Simulation summary

Within HSE06+D3(BJ), tetragonal caesium lead iodide (at the lattice parameters of CsSnI3) is found to have a calculated band gap of 2.06 eV.
Within PBE, Ru2CoPdSi8 (R3m, No. 160) is found to have a volume of 14.8 Å³ per atom.
Within HSE06, a sheet of PbO is found to have a calculated band gap of 3.48 eV.
Fe6ZnO8 (Fm-3m, No. 225) was studied in PBE+U, where its net moment equals 1.47 μB per atom.
Within vdW-DF-C09, In3GaSbBi3 (Pmm2) (-1% uniaxial strain along [100]) (remark: doubtful) is found to have a density of states within about 0.2 eV of the Fermi level of 0.304 states/eV per atom.
barium hydride chloride (P6_3/mmc, No. 194) (at the lattice parameters of SrHCl) was studied in PW91, where its calculated smallest direct gap equals 3.593 eV.
Within PET-OMat-S (machine-learned potential), chalcopyrite AgGaSe2 (I-42d) is found to have a shear modulus (Hill average) of 18.22 GPa, a Young's modulus (Hill average) of 48.75 GPa, an elastic constant C11 of 68.29 GPa, an elastic constant C12 of 44.78 GPa, an elastic constant C13 of 41.50 GPa and an elastic constant C33 of 61.03 GPa. In experiments on it, the C11 is 80.1 GPa (inelastic neutron scattering), the C12 is 51.6 GPa (inelastic neutron scattering), the C13 is 52.6 GPa (inelastic neutron scattering) and the C33 is 70.7 GPa (inelastic neutron scattering).
tungsten diphosphide (I4/mmm, No. 139) was studied in r2SCAN+rVV10, where its density of states within about 0.2 eV of the Fermi level equals 0.507 states/eV per atom and its mean Fermi velocity equals 7.385 10⁵ m/s.
Within PBEsol, Pb2ZrTiO6 (R3m) (+0.8% biaxial strain in the (0001) plane) is found to have a volume of 13.4 Å³ per atom.
Within rSCAN, HAlO2 (Pnma, No. 62) (at the lattice parameters of HGaO2) is found to have a hole mass (harmonic mean over directions) of 2.195 m_e.
CuPt-ordered Al0.5Ga0.5As was studied in LDA, where its energy of formation equals -0.39 eV per atom.
CuZr (Pm-3m, No. 221) (biaxially strained by -1% in the (111) plane) was studied in LDA+SOC, where its mean Fermi velocity equals 3.050 10⁵ m/s.
nickel diiodide (C2/m, No. 12) was studied in PBE, where its largest spin moment on one atom equals 1.272 μB. In the lab, it shows an ordered moment of 1.6 μB (for Ni, 4.2 K).
Within SevenNet-l3i5 (machine-learned potential), ordered LiTa0.5Nb0.5O3 (R3, No. 146) (biaxially strained by -1% in the (0001) plane) is found to have a volume of 10.9 Å³ per atom.
ordered In0.8Al0.2As (R3m, No. 160) ([0001]–[1-100] shear strain: +4.5%) was studied in r2SCAN, where its mean distance to the nearest neighbour equals 2.577 Å, its shortest distance from As to its first shell of neighbours equals 2.451 Å and its longest distance from As to its first shell of neighbours equals 2.658 Å.
Within r2SCAN+D3(BJ)-ATM, Al5GaP6 (P31m) (-1.6% biaxial strain in the (0001) plane) is found to have a lowest optical phonon at the zone centre (negative if imaginary) of 100.9 cm⁻¹.
YInN2 (R-3m, No. 166) (at the lattice parameters of ScInN2) was studied in TPSS (remark: doubtful), where its hole mass (harmonic mean over directions) equals 0.409 m_e.
ordered Zr0.5Ti0.5N (R-3m, No. 166) (at 5 GPa) was studied in PBE, where its lattice constant a equals 3.120 Å, its lattice constant c equals 15.20 Å, its density equals 6.494 g/cm³, its mean distance to the nearest neighbour equals 2.179 Å, its shortest distance from Ti to its first shell of neighbours equals 2.154 Å and its longest distance from Ti to its first shell of neighbours equals 2.154 Å.
Within PBE0@PBE, ordered ZrGe0.5Si0.5O4 (P-4m2, No. 115) (biaxially strained by -1.5% in the (100) plane) is found to have a calculated smallest direct gap of 7.121 eV.
h-boron nitride (biaxially strained by -1.5% in the (0001) plane) was studied in non-SCC DFTB+LJ (tight binding) (remark: doubtful), where its hole mass (harmonic mean over directions) equals 0.894 m_e.
Within AM05, Fe8PtNi3 (P-3m1, No. 164) is found to have a calculated band gap of 0.00 eV.
A 2D form of indium monoselenide (biaxial in-plane strain ε = +1.5%) was studied in PW91, where its ionization potential equals 5.91 eV.
Co3Cu3Sn2 (R-3m, No. 166) was studied in PBEsol, where its net moment equals 0.45 μB per atom.
Within MACE-MPA-0 (machine-learned potential), Ba2VTaO6 (P4/mmm, No. 123) (remark: without LO-TO splitting) is found to have a top optical phonon of 633 cm⁻¹.
Within vdW-DF-C09, ordered InSe0.5S0.5 (P-6m2, No. 187) (biaxially strained by -1% in the (0001) plane) is found to have a calculated smallest direct gap of 0.620 eV.
ordered Mg0.5Zn0.5O (Pmn2_1, No. 31) was studied in PBE+D3(BJ), where its mean electron mass equals 0.28 electron masses.
Within rSCAN, PbHfO3 (P4mm) is found to have an energy of formation of -2.86 eV per atom.
vacancy-ordered double perovskite cesium hexachlorostannate(IV) (biaxially strained by +0.75% in the (001) plane) was studied in r2SCAN, where its volume equals 32.0 Å³ per atom. As measured, unstrained Cs2SnCl6 (Fm-3m) has a volume of 30.77 Å³/atom (diffraction).
WMoS2Se2 (P3m1) was studied in PBE+D3(BJ), where its hole mass (harmonic mean over directions) equals 0.758 m_e.
Zr6PtGa2 (P-62m, No. 189) was studied in SevenNet-0 (machine-learned potential), where its lowest optical phonon at the zone centre (negative if imaginary) equals 48.04 cm⁻¹.
Within r2SCAN, Au2CuSn3 (P-3m1, No. 164) (-1% strain applied along the [1-100] axis) is found to have a density of states within about 0.4 eV of the Fermi level of 0.323 states/eV per atom.
GaAl2B2As5 (Imm2, No. 44) was studied in r2SCAN, where its hole mass (harmonic mean over directions) equals 0.250 m_e.